Simulation summary

crystal & symmetry & case & theory & volume [Å³ per atom] & experimental value \\
\hline
Sc$_2$HfZrTi$_4$Sb$_4$ & Amm2 & - & r²SCAN+SOC & 20.6 & - \\
Ca$_2$Pt$_3$Zn & R$\bar{3}$m & - & HSE06 & 18.6 & - \\
wurtzite indium arsenide & - & uniaxial strain ∥ [11$\bar{2}$0]: +2% & r²SCAN+D3(BJ)-ATM+SOC & 28.4 & unstrained InAs (F-43m): volume 27.79 Å³/atom (diffraction) \\
Sr$_2$Ru$_4$Ge$_2$AsP & Amm2 & +1% biaxial strain parallel to (100) & MACE-MPA-0 (machine-learned potential) & 19.8 & - \\